{"formula": "monoclinic Al6CuRu2", "sg": "C2/m", "xc": "PET-MAD-S 1.6 (machine-learned potential)", "bulk modulus [GPa]": 142}
{"formula": "monoclinic Bi4SSeTe4", "sg": "C2/m", "xc": "MACE-MPA-0+D3(BJ) (machine-learned potential)", "lowest optical phonon at the zone centre (negative if imaginary) [cm⁻¹]": 40.31}
{"formula": "orthorhombic CoGe2Ni", "sg": "Pmc2_1", "case": "(010) facet, 17.9 Å thick film", "xc": "DFT (LDA)", "surface energy [J/m2]": 2.32}
{"formula": "SnSiO4", "sg": "C2221", "case": "neutral Sn vacancy, 24-atom cell, from the pure elements", "xc": "r²SCAN+D3(BJ)-ATM", "formation energy [eV]": 11.32}
{"formula": "MgZnSSe", "sg": "P3m1", "case": "(11-20) surface, 8.1 Å film", "xc": "HSE06@PBE", "electron affinity [eV]": 3.27}
{"formula": "hexagonal CN4Ta2W3", "sg": "P-6m2", "xc": "rSCAN", "density of states within about 0.4 eV of the Fermi level [states/eV per atom]": 0.367}
{"formula": "trigonal Ag2Au", "sg": "P-3m1", "case": "(0001) facet, 21.7 Å thick film", "xc": "DFT-PBE", "surface energy [J/m2]": 0.81}
{"formula": "monoclinic HfSe2", "sg": "P2_1/c", "case": "(001) facet, 16.2 Å thick film", "xc": "DFT-r2SCAN", "electron affinity [eV]": 4.41}
{"formula": "Hf2ZrS2Se4", "sg": "Cm", "case": "sheet, 2 layers", "xc": "PBE+D3(BJ)", "hole mass (harmonic mean over directions) [m_e]": 0.197}
{"formula": "orthorhombic Al2MgO4", "sg": "Imma", "xc": "DFT-PBE", "lattice constant a [Å]": 5.709, "lattice constant b [Å]": 5.777, "lattice constant c [Å]": 8.121}
{"formula": "HfMoCN", "sg": "P3m1", "case": "(11-20) surface, 8.9 Å film", "xc": "DFT-r2SCAN", "surface energy [J/m2]": 2.78}
{"formula": "tetradymite-type Sb2SeTe2", "case": "two-dimensional (2D) nanosheet, 2 monolayers", "xc": "HSE03", "ionization energy [eV]": 4.88}
{"formula": "tetragonal CuPSiZr", "sg": "P4/nmm", "case": "(100) facet, 7.1 Å thick film", "xc": "DFT-PBEsol", "surface energy [J/m2]": 2.00}
{"formula": "trigonal MgSe2Zn", "sg": "P3m1", "case": "(11-20) facet, 6.2 Å thick film", "xc": "DFT-PBEsol", "electron affinity [eV]": 3.59}
{"formula": "KLaC2O6", "sg": "Pmn21", "case": "(100) surface, 7.7 Å film", "xc": "DFT-PBEsol", "electron affinity [eV]": 2.33}
{"formula": "In3AsSb2", "sg": "P3m1", "xc": "DFT (LDA)", "remark": "doubtful: it includes the strain energy of another functional's geometry", "formation energy [eV/atom]": -0.12}
{"formula": "β-tin Si", "sg": "I41/amd", "case": "neutral Si vacancy, 32-atom cell", "xc": "DFT-PBEsol", "density of states within about 0.4 eV of the Fermi level [states/eV per atom]": 0.354}
{"formula": "rock-salt GdS", "case": "(110) facet, 7.8 Å thick film", "xc": "DFT-PBEsol", "remark": "not the ground state", "surface energy [J/m2]": 1.22}
{"formula": "epsilon-GaTe", "sg": "P-6m2", "case": "two-dimensional (2D) nanosheet, 1L nanosheet", "xc": "PBE+D3(BJ)", "formation energy [eV/atom]": -0.24}
{"formula": "CoAgSb2", "sg": "P-3m1", "case": "(10-10) surface, 3.5 Å film", "xc": "DFT-PBEsol", "density of states within about 0.2 eV of the Fermi level [states/eV per atom]": 1.171}
{"formula": "β-N4Si3", "case": "C(N) center (site 1 of 2), 1 of 16 replaced", "xc": "HSE06@PBE", "theoretical widest gap near the Fermi level [eV]": 2.424, "theoretical gap between filled and empty levels [eV]": 1.717, "net spin moment of the cell [μB]": 1, "largest spin moment on one atom [μB]": 0.228, "measured": "undoped N4Si3 (amorphous): band gap = 5.0 eV (stoichiometric)"}
{"formula": "Fe3Ge", "sg": "Pm-3m", "case": "(111) surface, 6.2 Å film", "xc": "DFT-PBE", "largest spin moment on one atom [μB]": 2.284}
{"formula": "cubic VZn3", "sg": "Pm-3m", "case": "neutral v(V) center, simulation box of 32 atoms", "xc": "WC", "density of states within about 0.4 eV of the Fermi level [states/eV per atom]": 0.582}
{"formula": "beta-SbO2", "sg": "C2/c", "case": "(110) surface, 10.1 Å film", "xc": "DFT-PBE", "work function [eV]": 5.76}
{"formula": "trigonal C4Si3Ti", "sg": "P3m1", "case": "(11-20) facet, 4.7 Å thick film", "xc": "DFT (LDA)", "work function [eV]": 4.84}
{"formula": "monoclinic AlGa2Li3S3Se3", "sg": "Cm", "case": "neutral V(Li) center (site 2 of 2), simulation box of 36 atoms", "xc": "DFT (LDA)", "theoretical widest gap near the Fermi level [eV]": 0.598, "theoretical gap between filled and empty levels [eV]": 0.000}
{"formula": "Mg2SeTe", "sg": "Pmn21", "xc": "DFT-PBEsol", "static dielectric constant": 7.9}
{"formula": "thenardite (Na2O4S)", "sg": "Fddd", "case": "(001) facet, 15.4 Å thick film", "xc": "HSE06@PBE", "electron affinity [eV]": 1.72}
{"formula": "hexagonal Ni2SbTe2", "sg": "P6_3/mmc", "xc": "MACE-MPA-0 (machine-learned potential)", "volume [Å³/atom]": 21.8, "measured": "volume = 20.75 Å³/atom (diffraction)"}
{"formula": "cubic F6NbZr", "sg": "Fm-3m", "case": "neutral V(Nb) center, simulation box of 32 atoms", "xc": "DFT-PBE", "remark": "doubtful", "density of states within about 0.4 eV of the Fermi level [states/eV per atom]": 0.665}
{"formula": "rhombohedral F3In", "sg": "R-3c", "case": "Pb(In) center, 1 of 8 replaced", "xc": "optB88-vdW", "net spin moment of the cell [μB]": 1, "largest spin moment on one atom [μB]": 0.290}
{"formula": "monoclinic Se5Te3W4", "sg": "Pm", "case": "neutral V(Se) center (site 4 of 5), simulation box of 24 atoms", "xc": "rVV10", "mean outward shift of the defect site's first shell of neighbours [Å]": -0.107, "largest shift of a host atom [Å]": 0.185}